Computed values

PBEsol gives K5Sr2Bi3 (space group I4/mmm) a single-crystal elastic constant C44 of 10.10 GPa, a ν_H of 0.245, a speed of sound (longitudinal, polycrystalline) of 2.700 km s⁻¹, an aggregate shear-wave velocity V_S of 1.569 km s⁻¹ and a θ_D from elastic constants of 147.0 K. PBEsol gives Cu2O (space group Pn-3m) a single-crystal elastic constant C44 of 4.69 GPa, a ν_H of 0.479 and a speed of sound (longitudinal, polycrystalline) of 4.686 km s⁻¹. In experiments on it, the C44 is 10.9 GPa (4 K, ultrasonic pulse echo), the Poisson's ratio is 0.454 (single crystal, ultrasonic) and the longitudinal speed of sound is 4.5 km/s (single crystal).